Calculated properties

When CsFeS2 in Immm (+0.5% uniaxial strain along [010]) is calculated with r²SCAN, the lattice constant a is 5.461 Å, the lattice constant b is 7.235 Å, the lattice constant c is 12.04 Å, the density is 3.530 g/cm³, the mean distance to the nearest neighbour is 2.550 Å and the shortest distance from S to its first shell of neighbours is 2.228 Å. In experiments on CsFeS2 (Immm), a = 5.42, b = 7.13, c = 11.92 Å (diffraction, on the paper's own axes). In experiments on unstrained CsFeS2 (Immm), the density is 3.64 g/cm³ (X-ray density, X-ray diffraction).
We ran DFT-LDA on ordered Mg$_{0.5}$Zn$_{0.5}$Se in P6$_3$mc, no. 186 (+2.4% isotropic strain within the (0001) plane) and found that its lattice constant a is 4.139 Å, its lattice constant c is 13.04 Å, its density is 4.250 g/cm³, its mean distance to the nearest neighbour is 2.467 Å, its shortest distance from Se to its first shell of neighbours is 2.423 Å and its longest distance from Se to its first shell of neighbours is 2.560 Å.
When VTiNbO$_6$ in Cm, no. 8 is calculated with GGA-PBE, the lattice constant a is 14.52 Å, the lattice constant b is 3.021 Å, the lattice constant c is 4.814 Å, the density is 4.527 g/cm³, the mean distance to the nearest neighbour is 1.948 Å and the β of the conventional cell is 91.74 °.
When ordered Sn$_{0.125}$Ge$_{0.125}$Si$_{0.75}$ in Pm, no. 6 is calculated with GGA-PBEsol, the lattice constant a is 6.844 Å, the lattice constant b is 3.959 Å, the lattice constant c is 6.857 Å, the density is 3.411 g/cm³, the mean distance to the nearest neighbour is 2.382 Å and the β of the conventional cell is 109.5 °.
When rock-salt sodium bromide in Fm$\bar{3}$m, no. 225 (P = 8 GPa) is calculated with GGA-PBE, the lattice constant a is 5.582 Å, the density is 3.929 g/cm³, the mean distance to the nearest neighbour is 2.791 Å, the shortest distance from Br to its first shell of neighbours is 2.791 Å, the longest distance from Br to its first shell of neighbours is 2.791 Å and the change in volume is -21.12 %. In experiments on NaBr (NaCl structure, Fm-3m) at ambient pressure, the density is 3.2 g/cm³. In experiments on NaBr (rock-salt, Fm-3m) at ambient pressure, a = 5.97 Å (298 K).
When SrMgH$_4$ in P4/mmm, no. 123 is calculated with GGA-PBE, the lattice constant a is 3.724 Å, the lattice constant c is 5.431 Å, the density is 2.556 g/cm³ and the mean distance to the nearest neighbour is 2.242 Å.
We ran GGA-PBEsol on ZnCdAl in P4mm, no. 99 (-1% uniaxial deformation along [110]) and found that its lattice constant a is 2.901 Å, its lattice constant c is 6.413 Å, its density is 6.302 g/cm³, its mean distance to the nearest neighbour is 2.673 Å, its shortest distance from Zn to its first shell of neighbours is 2.690 Å and its longest distance from Zn to its first shell of neighbours is 2.901 Å.
When Pb$_2$HfTiO$_6$ in P4/mmm, no. 123 is calculated with GGA-PBE, the lattice constant a is 4.093 Å, the lattice constant c is 8.086 Å, the density is 9.030 g/cm³ and the mean distance to the nearest neighbour is 2.163 Å.
We ran DFT-LDA on vanadia (V$_2$O$_5$) in Pmmn, no. 59 (+2% uniaxial deformation along [100]) and found that its lattice constant a is 3.597 Å, its lattice constant b is 11.52 Å, its lattice constant c is 3.946 Å, its density is 3.696 g/cm³, its mean distance to the nearest neighbour is 1.696 Å and its shortest distance from O to its first shell of neighbours is 1.592 Å. Measurements on V2O5 (Pmmn) find a = 11.51, c = 4.37 Å (single crystal, on the paper's own axes). Measurements on unstrained V2O5 (Pmmn) find a density of 3.34 g/cm³.
We ran r²SCAN on ordered Zr$_{0.25}$Ti$_{0.75}$Si$_2$ in Amm2, no. 38 (+1.5% uniaxial deformation along [100]) and found that its lattice constant a is 7.284 Å, its lattice constant b is 3.559 Å, its lattice constant c is 13.85 Å, its density is 4.251 g/cm³, its mean distance to the nearest neighbour is 2.515 Å and its shortest distance from Si to its first shell of neighbours is 2.366 Å.
When ordered Hf$_{0.5}$Ti$_{0.5}$Ge in Amm2, no. 38 (+2% isotropic strain within the (001) plane) is calculated with GGA-PBEsol, the lattice constant a is 7.609 Å, the lattice constant b is 3.875 Å, the lattice constant c is 4.652 Å, the density is 8.998 g/cm³, the mean distance to the nearest neighbour is 2.685 Å and the shortest distance from Ti to its first shell of neighbours is 2.653 Å.
When SbB$_7$N$_8$ in Cm, no. 8 (+0.75% uniaxial deformation along [010]) is calculated with PBE+D3(BJ), the lattice constant a is 16.53 Å, the lattice constant b is 2.578 Å, the lattice constant c is 8.729 Å, the density is 2.814 g/cm³, the mean distance to the nearest neighbour is 1.489 Å and the shortest distance from B to its first shell of neighbours is 1.429 Å.
When Eu3AsBr3 in #214 is calculated with PBE+U, the lattice constant a is 12.61 Å.
We ran PBE+D3(BJ) on ReWS2Se2 in P-6m2 (-2% uniaxial strain along [1-100]) and found that its lattice constant a is 3.107 Å, its lattice constant c is 12.70 Å, its density is 9.160 g/cm³, its mean distance to the nearest neighbour is 2.462 Å, its shortest distance from W to its first shell of neighbours is 2.395 Å and its longest distance from W to its first shell of neighbours is 2.409 Å.
We ran GGA-PBE on Y$_3$Os$_4$Fe$_4$C$_6$ in Fmmm, no. 69 and found that its lattice constant a is 5.287 Å, its lattice constant b is 9.590 Å and its lattice constant c is 16.31 Å.
We ran GGA-PBE on Hf$_4$Sn$_2$SiGeO$_{16}$ in Pmmm, no. 47 (-1% uniaxial deformation along [010]) and found that its lattice constant a is 6.291 Å, its lattice constant b is 6.639 Å, its lattice constant c is 6.734 Å, its density is 7.724 g/cm³, its mean distance to the nearest neighbour is 1.956 Å and its shortest distance from Si to its first shell of neighbours is 1.855 Å.
When ScGe in Cmcm (-1% biaxial strain in the (100) plane) is calculated with GGA-PBEsol, the lattice constant a is 4.000 Å, the lattice constant b is 9.908 Å, the lattice constant c is 3.705 Å, the density is 5.319 g/cm³, the mean distance to the nearest neighbour is 2.643 Å and the shortest distance from Sc to its first shell of neighbours is 2.711 Å. In the lab, ScGe (Cmcm) shows a = 4.007, b = 10.06, c = 3.762 Å (powder, diffraction, on the paper's own axes).
We ran PBE+D3(BJ) on ordered InTe$_{0.5}$Se$_{0.5}$ in Cm, no. 8 (Cm ordering, 48% unlike pairs) and found that its lattice constant a is 21.68 Å, its lattice constant b is 4.185 Å, its lattice constant c is 8.871 Å, its density is 5.593 g/cm³, its mean distance to the nearest neighbour is 2.729 Å and its β of the conventional cell is 105.1 °.
We ran r²SCAN on K$_6$Si$_2$O$_7$ in P2$_1$/c, no. 14 (+3% isotropic strain within the (100) plane) and found that its lattice constant a is 6.413 Å, its lattice constant b is 9.135 Å, its lattice constant c is 11.21 Å, its density is 2.534 g/cm³, its mean distance to the nearest neighbour is 2.055 Å and its shortest distance from O to its first shell of neighbours is 1.633 Å.
We ran GGA-PBE on Ga$_4$Al$_2$P$_3$As$_3$ in Cm, no. 8 (+3% uniaxial deformation along [010]) and found that its lattice constant a is 14.67 Å, its lattice constant b is 4.087 Å, its lattice constant c is 9.410 Å, its density is 3.987 g/cm³, its mean distance to the nearest neighbour is 2.418 Å and its shortest distance from Ga to its first shell of neighbours is 2.392 Å.
We ran GGA-PBE on ordered AlP$_{0.5}$As$_{0.5}$ in P$\bar{4}$m2, no. 115 and found that its lattice constant a is 3.974 Å, its lattice constant c is 11.22 Å, its density is 2.996 g/cm³, its mean distance to the nearest neighbour is 2.425 Å, its shortest distance from As to its first shell of neighbours is 2.463 Å and its longest distance from As to its first shell of neighbours is 2.464 Å.
We ran PBE+U on Eu4Pd13Au9 in P-6m2 and found that its lattice constant a is 12.10 Å and its lattice constant c is 4.220 Å.
We ran GGA-PBEsol on Fe4Co3Ni in P4/mmm and found that its lattice constant a is 2.826 Å, its lattice constant c is 11.12 Å, its density is 8.574 g/cm³ and its mean distance to the nearest neighbour is 2.431 Å.
When orthorhombic zinc germanium nitride (-2% isotropic strain within the (001) plane) is calculated with GGA-PBE, the lattice constant a is 5.400 Å, the lattice constant b is 6.366 Å, the lattice constant c is 5.298 Å, the density is 6.054 g/cm³, the mean distance to the nearest neighbour is 1.900 Å and the shortest distance from Zn to its first shell of neighbours is 2.021 Å. In the lab, ZnGeN2 (ordered orthorhombic, wurtzite-derived, Pna21) shows a = 6.45, b = 5.462, c = 5.193 Å (powder X-ray diffraction, on the paper's own axes).